DFT results

PbGe$_{2}$SeTe$_{2}$ (P3m1, trigonal) by PBEsol+SOC -> calculated E$_{g}$^dir 0.552 eV
NiAs-type platinum monobismuthide by BEEF-vdW -> electronic density of states near the Fermi level (within about 0.4 eV) 0.505 states/eV per atom
Na$_{2}$TlInBr$_{4}$ (P2/m, monoclinic) by MACE-MPA-0 (machine-learned potential) -> heat of formation -1.3 eV atom⁻¹
ZrInAl$_{2}$ (I$\bar{4}$m2, tetragonal) by MACE-MPA-0 (machine-learned potential) -> mean atomic volume 19 Å³/atom
BaPdO$_{3}$ (P6$_{3}$22, hexagonal) by r2SCAN+D3(BJ) -> heat of formation -1.6 eV atom⁻¹
Cu2Sb-type manganese aluminum germanide, P = 10 GPa by HSE06 -> calculated band gap E$_{g}$ 0.0 eV; vs measured: MnAlGe (P4/nmm) at ambient pressure: band gap 0 eV (metallic, no gap)
Cs4TlBr5 (I4), +1% biaxial strain in the (001) plane by LDA -> mean atomic volume 41 Å³/atom
ordered In$_{0.2}$Ga$_{0.4}$Al$_{0.4}$As (I$\bar{4}$m2, tetragonal), uniaxial [110] strain of +1.5% by PBEsol -> mean atomic volume 24 Å³/atom